Computed values

According to hybrid DFT (HSE06), CoPd2Ni in P4/mmm (remark: doubtful: it relaxed to a cell whose proportions differ from the given one's by over 8%) has a volume of 13.7 Å³ per atom. According to DFT (r2SCAN), GaB4P4Sb in #82 has a lattice constant a of 7.647 Å, a lattice constant c of 4.876 Å, a density of 4.177 g/cm³ and a mean distance to the nearest neighbour of 2.045 Å. According to DFT (r2SCAN), Mg4TeS2Se in #25 has a mean distance from Te to its 4 nearest neighbours of 2.745 Å. At the r2SCAN+rVV10 level, Cu2AlSi in #225 (remark: doubtful) shows a density of states within about 0.2 eV of the Fermi level of 0.453 states/eV per atom and a mean Fermi velocity of 9.448 10⁵ m/s. According to DFT-PBEsol, CrB-type NbB ([001], [010] shear strain component = +3%) has a density of states within about 0.2 eV of the Fermi level of 0.237 states/eV per atom, a mean Fermi velocity of 5.980 10⁵ m/s, an energy relative to the unstrained cell of 6.380 meV/atom and a shear stress of 6.034 GPa. At the HSEsol level, HfCu2 in #191 (+1.5% biaxial strain parallel to (0001)) shows a calculated band gap of 0.00 eV. According to r2SCAN+D4, NaAgZnSiTe4 in #82 (remark: doubtful: it includes the strain energy of another functional's geometry) has an energy of mixing from Na2ZnSiTe4 and Ag2ZnSiTe4 in the I-4 structure of 7.169 meV/atom. According to HISS, full-Heusler Co2FeAl (-1% biaxial strain parallel to (001)) has a lowest optical phonon at the zone centre (negative if imaginary) of 231.7 cm⁻¹. According to DFT-PBEsol, InGaAlP3 in #186 (remark: without LO-TO splitting) has a top optical phonon of 445 cm⁻¹. At the DFT-PBEsol level, AlN in #136 shows a calculated band gap of 3.74 eV. In the lab, AlN (wurtzite, P63mc) shows a band gap of 6.2 eV (300 K, direct). At the AM05 level, fluorite CaF2 ([110], [001] shear strain component = +1.12%) shows a calculated smallest direct gap of 7.565 eV. In the lab, unstrained CaF2 (Fm-3m) shows a smallest direct gap of 12.1 eV (far-UV reflectance). At the DFT (r2SCAN) level, VSe in P63/mmc (-2.4% biaxial strain in the (0001) plane) (remark: not the ground state) shows a volume of 18.7 Å³ per atom. Experimentally, unstrained VSe (P63/mmc) has a volume of 16.59 Å³/atom (diffraction). According to DFT (r2SCAN), RaMgPH in #156 has an energy of formation of -0.87 eV per atom. At the DFT (r2SCAN) level, B2AlP2As in #119 (remark: doubtful) shows a mean electron mass of 0.35 electron masses. According to hybrid DFT (HSE06), Fe2Rh in #227 (remark: without LO-TO splitting) has a top optical phonon of 452 cm⁻¹. At the optB86b-vdW level, Au2ZrAl in #123 (remark: doubtful) shows a density of states within about 0.2 eV of the Fermi level of 0.650 states/eV per atom and a mean Fermi velocity of 5.560 10⁵ m/s. According to DFT (r2SCAN), SrZn2F6 in #12 (+1.2% biaxial strain parallel to (001)) has a lattice constant a of 10.31 Å, a lattice constant b of 4.058 Å, a lattice constant c of 7.373 Å, a density of 4.144 g/cm³, a mean distance to the nearest neighbour of 2.046 Å and a shortest distance from Zn to its first shell of neighbours of 1.949 Å. At the hybrid DFT (HSE06) level, MnCo2Ga3 in #123 (remark: doubtful: the cell isn't fully relaxed) shows a density of states within about 0.4 eV of the Fermi level of 0.341 states/eV per atom, a spin polarisation near the Fermi level of -41.29 % and a largest spin moment on one atom of 4.149 μB. According to MS-PBEl, RbCuS in #63 (remark: doubtful) has a hole mass (harmonic mean over directions) of 0.928 m_e. According to r2SCAN+D3(BJ), Sb2AsS2 in #12 (P = 1 GPa) has a calculated band gap of 0.27 eV. According to rev-vdW-DF2, GaAl2P3 in #71 has a volume of 16.6 Å³ per atom. At the PET-OMat-S (machine-learned potential) level, TiRhZn in P4mm shows a shear modulus (Hill average) of 52.71 GPa, a Young's modulus (Hill average) of 139.5 GPa, an elastic constant C11 of 193.1 GPa, an elastic constant C12 of 107.7 GPa, an elastic constant C13 of 108.7 GPa and an elastic constant C33 of 156.7 GPa. At the DFT (r2SCAN) level, Hf2ZrNi4Sb4 in #121 shows a mean electron mass of 1.18 electron masses. According to PET-OMAD-S (machine-learned potential), LiAgPtSn in #216 has a shear modulus (Hill average) of 17.88 GPa, a Young's modulus (Hill average) of 50.81 GPa, an elastic constant C11 of 108.1 GPa, an elastic constant C12 of 106.2 GPa, an elastic constant C44 of 55.02 GPa and a Poisson's ratio (Hill average) of 0.421. According to DFT (r2SCAN), CN in #58 has a lattice constant a of 3.938 Å, a lattice constant b of 5.295 Å, a lattice constant c of 2.366 Å, a density of 3.502 g/cm³, a mean distance to the nearest neighbour of 1.428 Å and a shortest distance from N to its first shell of neighbours of 1.428 Å. In the lab, it shows a = 3.935 Å (single crystal, synchrotron single-crystal XRD, on the paper's own axes). At the hybrid DFT (HSE06) level, CrCu2Pd in #123 shows a calculated band gap of 0.00 eV. At the HSE12s level, MnFe2Ni in #139 (-1% biaxial strain parallel to (001)) (remark: doubtful: it relaxed to a cell whose proportions differ from the given one's by over 8%) shows a density of states within about 0.2 eV of the Fermi level of 0.466 states/eV per atom, a spin polarisation near the Fermi level of -48.50 %, a largest spin moment on one atom of 4.212 μB, an energy relative to the unstrained cell of -125.1 meV/atom and a mean in-plane stress, positive in tension of 1.857 GPa. At the DFT (LDA) level, CsKCa2Sb2 in P4mm shows a volume of 38.2 Å³ per atom. According to DFT-PBEsol, Rb2MgGeTe4 in #121 has a bulk modulus of 18 GPa. At the DFT (LDA) level, Zr7In in #225 shows a calculated band gap of 0.00 eV. According to DFT-PBEsol, V5Mo in #164 has a density of states within about 0.2 eV of the Fermi level of 1.414 states/eV per atom. According to DFT (r2SCAN), YRhPdIn in #216 has a density of 9.205 g/cm³, a mean distance to the nearest neighbour of 2.892 Å, a lattice constant a of 6.680 Å and a mean distance from the Rh site to its 8 nearest neighbours of 2.892 Å.